Calculated properties

When SrSnS3 in R3m is calculated with rev-vdW-DF2 (remark: without LO-TO splitting), the ω<sub>max</sub>(Γ) is 273 cm^-1. When LiMgAlF6 in P312 is calculated with r2SCAN+D3(BJ), the conduction-band effective mass is 0.57 m0. We ran DFT-PBE on cubic Ni<sub>2</sub>SiV<sub>3</sub> in Fd-3m and found that its formation energy is -0.30 eV/atom. As measured, In0.5Ga0.5N (alloy, wurtzite, P63mc) has a band gap of 1.75 eV (film, 295 K, optical absorption). We ran DFT-PBE on InGaN2 in Pmn21 and found that its theoretical energy gap is 0.31 eV. When monoclinic HfS<sub>4</sub>Zr in Pc (cell parameters taken from HfTiS<sub>4</sub>) is calculated with DFT-PBE, the average distance from each atom to its closest neighbor is 2.498 Å and the average of the 7 shortest interatomic distances from the Zr site is 2.583 Å. When GaAlO3 in Cm is calculated with MACE-MPA-0+D3(BJ) (machine-learned potential), the V/N is 10.1 Å^3/atom. When hexagonal MoN<sub>2</sub>W in P-6m2 is calculated with DFT (LDA), the average DOS within approximately ±0.2 eV of the Fermi level is 0.531 states/eV per atom and the average electron speed at the Fermi level is 6.407 10⁵ m/s. We ran LAK on cubic Pd in Fm-3m (biaxially strained by -3% in the (001) plane) and found that its average DOS within approximately ±0.2 eV of the Fermi level is 2.030 states/eV per atom, its average electron speed at the Fermi level is 2.790 10⁵ m/s, its energy relative to the unstrained structure is 7.741 meV per atom and its average in-plane stress (σ<sub>xx</sub> + σ<sub>yy</sub>)/2 (tensile > 0) is -2.880 GPa. When tetragonal O<sub>6</sub>Pb<sub>2</sub>SnTi in P4mm is calculated with DFT-PBE, the hole effective mass m<sub>h</sub>* harmonically averaged over directions is 0.635 m0 and the total energy with respect to the P4/mmm structure is -37.04 meV per atom. When a sheet of SnPtS4 is calculated with GLLB-SC, the theoretical minimum direct band gap is 2.552 eV. We ran Stillinger-Weber (force field) on zinc-blende SeZn (+2.4% uniaxial deformation along [110], cell otherwise fixed) and found that its energy relative to the unstrained structure is 4.323 meV per atom and its applied uniaxial stress (σ > 0 for tension) is 2.599 GPa. Measurements on RhTe2 (Pa-3) find a volume of 22.27 Å³/atom (diffraction). When 1T-RhTe2 in P-3m1 is calculated with rVV10, the V/N is 25.5 Å^3/atom. When rhombohedral Ge<sub>5</sub>Si<sub>4</sub>Sn in R3m (biaxially strained by -1.5% in the (0001) plane) is calculated with GFN1-xTB (tight binding), the average DOS within approximately ±0.2 eV of the Fermi level is 0.074 states/eV per atom, the energy relative to the unstrained structure is 5.054 meV per atom and the average in-plane stress (σ<sub>xx</sub> + σ<sub>yy</sub>)/2 (tensile > 0) is -2.125 GPa. We ran PBE0 on cubic CGeO<sub>4</sub> in F-43m and found that its theoretical energy gap is 5.73 eV. We ran DFT-PBE on tetragonal CrMoO<sub>8</sub>Sr<sub>2</sub> in I-4m2 (remark: doubtful) and found that its hole effective mass m<sub>h</sub>* harmonically averaged over directions is 7.491 m0. We ran PET-OMat-S+D3(BJ) (machine-learned potential) on beta-GaS in P6<sub>3</sub>/mmc (+1.6% equibiaxial strain in (0001), other strain components zero) and found that its energy relative to the unstrained structure is 4.837 meV per atom and its average in-plane stress (σ<sub>xx</sub> + σ<sub>yy</sub>)/2 (tensile > 0) is 2.184 GPa. As measured, unstrained CdGa2Se4 (I-4) has an electron mass of 0.14 m_e (single crystal, 13 K, analysis of measured exciton spectra). We ran DFT-r2SCAN on defect chalcopyrite CdGa2Se4 in I-4 (+1.5% biaxial strain in the (110) plane, other dimensions held) and found that its conduction-band effective mass is 0.16 m0. We ran PET-OMat-S (machine-learned potential) on cubic GaLi<sub>3</sub> in Fm-3m and found that its bulk modulus K is 27 GPa. When CrO4V (Cmcm) is measured, the volume is 11.38 Å³/atom (diffraction). When CrO<sub>4</sub>V-III is calculated with DFT-PBE, the V/N is 11.9 Å^3/atom. When CuPt-ordered AlAs<sub>2</sub>Ga is calculated with DFT-PBE, the V/N is 23.8 Å^3/atom. When orthorhombic Al<sub>4</sub>As<sub>4</sub>InSb in Imm2 is calculated with DFT (LDA), the V/N is 24.6 Å^3/atom. When orthorhombic NbO<sub>6</sub>Pb<sub>2</sub>Sc in Pmm2 (+0.5% [010] uniaxial strain) is calculated with MACE-MPA-0+D3(BJ) (machine-learned potential), the energy relative to the unstrained structure is 0.184 meV per atom and the applied uniaxial stress (σ > 0 for tension) is 0.834 GPa. We ran DFT-PBEsol on orthorhombic N<sub>5</sub>Nb<sub>4</sub>Ti in Immm and found that its formation energy is -1.38 eV/atom. When tetragonal O<sub>6</sub>SbSr<sub>2</sub>V in P4/mmm is calculated with SCAN, the total magnetic moment per atom is 0.17 μB/atom. We ran DFT-PBE on trigonal HfN<sub>3</sub>NbZr in P-3m1 (-2% [11-20] uniaxial strain) and found that its average DOS within approximately ±0.4 eV of the Fermi level is 0.383 states/eV per atom, its energy relative to the unstrained structure is 4.661 meV per atom and its applied uniaxial stress (σ > 0 for tension) is -6.591 GPa. We ran HSE03 on a 2D sheet of F<sub>12</sub>MnSb<sub>2</sub> (uniaxial strain ε<sub>yy</sub> = +1.5%, y in-plane and ⊥ shortest lattice vector) and found that its VBM depth below vacuum is 9.91 eV. Experiment gives unstrained InSb (sphalerite, F-43m) a Poisson's ratio of 0.27. Experiment gives unstrained InSb (zincblende, F-43m) a Debye temperature of 203 K (300 K). We ran DFT (LDA) on InSb in F-43m (on the lattice of GaSb) and found that its ν<sub>H</sub> is 0.417, its longitudinal wave velocity of the polycrystalline aggregate is 4.348 km/s, its transverse sound velocity v<sub>t</sub> of the polycrystalline aggregate is 1.644 km/s and its θ<sub>D</sub> from the mean sound velocity is 183.4 K. We ran PET-OMat-S (machine-learned potential) on tetragonal Cu<sub>2</sub>MnSiTe<sub>4</sub> in I-42m (under an applied pressure of 4 GPa) and found that its V/N is 25.8 Å^3/atom. Measurements on unstrained BiFeO3 (R3c) find an ordered moment of 3.75 μB (for Fe). When tetragonal BiFeO<sub>3</sub> in P4mm (+1.6% equibiaxial strain in (001), other strain components zero) is calculated with mBJ, the largest local magnetic moment (spin contribution) is 3.995 μ_B. When monoclinic Ge<sub>2</sub>O<sub>8</sub>SiSn in C2/m (biaxially strained by -1.5% in the (001) plane) is calculated with PBE0@PBE, the theoretical minimum direct band gap is 5.163 eV. When monoclinic BaHf<sub>2</sub>O<sub>5</sub> in C2/m (+1.5% [010] uniaxial strain) is calculated with DFT-PBEsol, the energy relative to the unstrained structure is 2.417 meV per atom and the applied uniaxial stress (σ > 0 for tension) is 3.626 GPa. When Mo2S2Sb (P21/m) is measured, a = 6.509, b = 3.182, c = 9.355 Å (powder X-ray diffraction, on the paper's own axes). When monoclinic Mo<sub>2</sub>S<sub>2</sub>Sb in P2<sub>1</sub>/m (biaxially strained by -3% in the (001) plane) is calculated with DFT-PBEsol, the cell parameter a is 6.306 Å, the unit-cell edge length b is 3.060 Å, the unit-cell parameter c is 9.608 Å, the density ρ is 7.032 g/cm^3, the average distance from each atom to its closest neighbor is 2.424 Å and the d<sub>min</sub>(S–first shell) is 2.326 Å.